First-principles data

According to DFT-PBEsol, HfVCSi (space group P4/mmm) (constrained to the HfZrCSi lattice) has a lowest optical phonon at the zone centre (negative if imaginary) of -285.6 cm⁻¹. At the DFT-PBEsol level, calcium selenate (CaSeO₄) (space group I4₁/a) (constrained to the CaMoO₄ lattice) (remark: doubtful) shows a hole mass (harmonic mean over directions) of 6.610 m_e. In the lab, unstrained AlP (F-43m) shows a band gap of 2.5 eV. According to DFT-r2SCAN, B3 aluminum phosphide (biaxially strained by +2.4% in the (001) plane) has a theoretical band gap of 1.65 eV. At the DFT-PBEsol level, ordered Ge₀.₇₅Sn₀.₂₅ (space group P4̄m2) (remark: doubtful) shows a density of states within about 0.2 eV of the Fermi level of 0.057 states/eV per atom.